Calculated properties

Sr2Ca2MnTiGe2O12 (space group P1) was studied in hybrid DFT (HSE06), where its calculated band gap equals 2.81 eV. rubidium hexafluorogermanate (Rb2GeF6) (space group Fdd2) was studied in DD-RSH-CAM with spin-orbit coupling, where its calculated band gap equals 10.38 eV. Cr1 Ga2 N2 V3 (space group P3m1) was studied in DFT (r2SCAN), where its calculated band gap equals 0.00 eV. niobium monoselenide (NbSe) (space group Pnma) was studied in r2SCAN+rVV10, where its calculated band gap equals 0.00 eV. Within DFT (r2SCAN), Ga3 Ge2 (space group C2/c) is found to have a calculated band gap of 0.00 eV. Al3 O6 Y1 (space group C2/c) was studied in DD-RSH-CAM with spin-orbit coupling, where its calculated band gap equals 8.04 eV. α-Bi2O3 (space group P21/c) was studied in G0W0 with spin-orbit coupling, where its calculated band gap equals 3.24 eV. Experimentally, Bi2O3 (P21/c) has a band gap of 2.85 eV (α, monoclinic). Tl2Hg3Cd5Te9 (space group Cm) was studied in r2SCAN+rVV10, where its calculated band gap equals 0.70 eV. Al2 S6 Ta1 Zn1 (space group P2/c) was studied in r2SCAN+rVV10, where its calculated band gap equals 0.00 eV. Within hybrid DFT (HSE06), ZrF4 (space group P21/c) is found to have a calculated band gap of 7.85 eV. B3 N6 Na4 Nb1 (space group Im-3m) was studied in DFT (r2SCAN), where its calculated band gap equals 1.29 eV. indium monosulfide (InS) (space group C2/m) was studied in r2SCAN+rVV10, where its calculated band gap equals 1.24 eV. When InS (Pnnm) is measured, the band gap is 1.9 eV (single crystal, 300 K, optical measurements).